Simulation summary

Crystal & Symmetry & Case & Method & Remark & Result & experiment \\
\hline
TaVSiGe & Pmmm, No. 47 & - & GGA-PBE & - & electronic DOS in a window of about ±0.2 eV centered on the Fermi energy 0.611 states/eV per atom & - \\
CuAuI$_{2}$ & R3m, No. 160 & - & HSE & - & theoretical smallest direct gap 1.511 eV & - \\
Al$_{2}$RhLi & Fm-3m, No. 225 & lattice parameters set to LiRhGa$_{2}$ values & r²SCAN & - & bulk modulus 126 GPa & - \\
Fe2CoPt & Cmcm & +3% shear strain between [010] and [100] & DFT-LDA & - & magnetization M 1.8 μB/atom & - \\
dicesium trisulfide (Cs$_{2}$S$_{3}$) & Cmc2$_{1}$, No. 36 & - & PBE+D4 & - & volume 34 Å^3/atom & volume 34.21 Å³/atom (diffraction) \\
In$_{2}$Cu$_{2}$SeS$_{3}$ & C2, No. 5 & - & r²SCAN+D3(BJ)-ATM & - & volume 22 Å^3/atom & - \\
Ba3ZrTi2O9 & P4mm & - & rigid-ion Morse (force field) & doubtful & volume 14 Å^3/atom & - \\
Ge3Si & R3m & - & revTPSS & - & theoretical bandgap energy 0.4 eV & - \\
TiNbSr$_{2}$O$_{6}$ & P4/mmm, No. 123 & under an applied pressure of 2 GPa & MACE-MPA-0 (machine-learned potential) & - & volume 13 Å^3/atom & - \\
PtNbHfSe$_{6}$ & P3m1, No. 156 & - & PBE+D3(BJ) & - & ΔH$_{f}$ -0.8 eV atom⁻¹ & - \\
ZrHfCaSrO$_{6}$ & F-43m, No. 216 & under an applied pressure of 12 GPa & GLLB-SC & - & CBM effective mass 0.56 m_0 & - \\
ordered BiI$_{0.5}$Br$_{0.5}$ & Cm, No. 8 & shear strain of +3% between the [100] and [010] directions & HSE06@PBE & - & theoretical bandgap energy 0.8 eV & BiI0.5Br0.5 (alloy, C2/m): band gap 0.1 eV (77 K, laser ARPES on cleaved) \\
Ga4N2PAs & I-42m & +3% biaxial strain in the (110) plane & PET-MAD-S 1.6 (machine-learned potential) & - & energy relative to the unstrained structure 19.73 meV/atom; half-trace of the in-plane stress tensor (compression negative) 6.200 GPa & - \\
GaScY$_{6}$N$_{8}$ & C2/m, No. 12 & - & GGA-PBEsol & - & ΔH$_{f}$ -1.6 eV atom⁻¹ & - \\
GaZn$_{2}$Li$_{2}$Sb & R3m, No. 160 & - & MACE-MPA-0 (machine-learned potential) & without LO-TO splitting & ω$_{max}$(Γ) 300 cm^-1 & - \\
tantalum disulfide (TaS$_{2}$) & - & two-dimensional crystal & PET-OMat-S (machine-learned potential) & - & min. optical phonon freq. at Γ (imag. as negative) 229.9 cm^-1 & - \\
GaInSc$_{2}$O$_{6}$ & R3, No. 146 & - & GGA-PBEsol & doubtful & hole effective mass (harmonic mean over directions) 1.767 m_0 & - \\
c-boron phosphide & - & - & GW (G0W0@PBEsol) & - & theoretical bandgap energy 1.9 eV & band gap 2.02 eV \\
InTi$_{2}$C & P6$_{3}$/mmc, No. 194 & under an applied pressure of 3 GPa & GGA-PBEsol & - & change in cell volume -2.029 % & - \\
WO3 & Pm-3m & -1.2% uniaxial strain along [111] & GGA-PBE & - & volume 14 Å^3/atom & unstrained WO3 (P21/c): volume 13.24 Å³/atom (diffraction) \\
AgMg$_{2}$Li & Fm-3m, No. 225 & - & GGA-PBEsol & - & volume 18 Å^3/atom & - \\
ordered Mg$_{0.5}$Zn$_{0.5}$O & P3m1, No. 156 & -3% equibiaxial strain in (0001) & GGA-PBE & - & volume 12 Å^3/atom & - \\
SnGe2SiO8 & Pmmm & +2% uniaxial strain along [010] & GGA-PBE & - & volume 10 Å^3/atom & - \\
hcp magnesium & - & +3% equibiaxial strain in (10-10) & PET-OMAD-S (machine-learned potential) & - & min. optical phonon freq. at Γ (imag. as negative) 119.6 cm^-1 & - \\